Calculated properties

## trigonal InAlSb2 (#156)
DFT (PBEsol) results
average volume per atom: 29.0 Å³/atom

## corundum-type chromia, +2% equibiaxial strain in (10-10), other strain components zero
r2SCAN+rVV10 results
magnetic moment per atom: 0.00 μ_B/atom

## rhombohedral Fe6LiGe4 (#166)
DFT (PBEsol) results
a: 4.960 Å
unit cell dimension c: 19.14 Å
volumetric mass density: 7.725 g/cc
mean nearest-neighbour (NN) spacing: 2.426 Å
minimum distance from Li to its nearest neighbors: 2.432 Å
longest Li bond length in the first coordination shell: 2.432 Å
lab value: a = 5.052, c = 19.675 Å (powder X-ray diffraction); Fe6LiGe4 (monoclinic, C2/m): density = 7.1 g/cm³ (directly measured, not X-ray density)

## rhombohedral CrTi4C5 (#166), (0001)-plane biaxial strain: -0.5%
DFT (PBE) results
average DOS within approximately ±0.2 eV of the Fermi level: 0.276 states/eV per atom
near-E_F spin polarization: 6.68 %
largest atomic spin magnetic moment: 0.290 Bohr magnetons
strain-induced change in total energy: 0.793 meV atom⁻¹
direction-averaged in-plane stress σ_ip (positive for tension): -2.791 GPa

## rhombohedral zinc tin nitride (#160)
DFT (PBEsol) results
average volume per atom: 13.7 Å³/atom

## monoclinic W2SnHfN4O4 (#8)
DFT (r2SCAN) results
calculated smallest direct gap: 1.971 eV

## hexagonal CoRh (#187)
DFT (PBE) results
average Fermi velocity: 3.521 10⁵ m/s
near-E_F spin polarization: -19.60 %
G_VRH: 111.9 GPa
Young's modulus (Voigt–Reuss–Hill average): 286.4 GPa
C11: 385.9 GPa
C12: 145.8 GPa

## monoclinic ZrMg4GeO8 (#12)
DFT (PBE) results
remark: doubtful
hole effective mass m_h* harmonically averaged over directions: 2.317 m_e